DFT results

crystal & symmetry & case & theory & volume [Å³ per atom] & expt. \\
\hline
2H-SnS2 & P-3m1 & - & PBE+D3 & 23.2 & - \\
HfNi3 & R-3m & - & r²SCAN+rVV10 & 12.4 & - \\
wurtzite InN & - & -1.5% equibiaxial strain in (0001) & DFT-PBE & 15.8 & unstrained InN (P63mc): volume = 15.39 Å³/atom (diffraction) \\
ordered GeS$_{0.25}$Se$_{0.75}$ & Pm, No. 6 & [010] axis strained uniaxially by -2.25% & rev-vdW-DF2 & 22.8 & - \\
BaZnF$_{4}$ (barium zinc fluoride) & R$\bar{3}$m, No. 166 & - & DFT-PBEsol & 14.8 & BaZnF4 (Cmc21): volume = 14.79 Å³/atom (10 K, diffraction) \\
Al3GaBi4 & P-43m & - & PET-MAD-S 1.6 (machine-learned potential) & 32.3 & - \\
intermetallic Cu$_{4}$InAu$_{3}$Sn$_{4}$ & P4mm, No. 99 & +0.8% equibiaxial strain in (001) & DFT-PBE & 19.7 & - \\
Ta$_{2}$Si$_{2}$CGe$_{3}$ & Cmm2, No. 35 & at 4 GPa & DFT (LDA) & 14.9 & - \\
hexagonal WC & P$\bar{6}$m2, No. 187 & - & DFT (LDA) & 10.1 & volume = 10.32 Å³/atom (diffraction) \\
intermetallic MnFeCo$_{2}$Ni$_{4}$ & Pmm2, No. 25 & [100] axis strained uniaxially by +2% & MEAM (force field) & 11.3 & - \\
In$_{2}$GaP$_{3}$ (indium gallium phosphide) & Cc, No. 9 & - & DFT (LDA) & 22.9 & - \\
K5AuO2I2 & Pbam & at 4 GPa & WC & 24.2 & K5AuO2I2 (Pbam) at ambient pressure: volume = 27.84 Å³/atom (diffraction) \\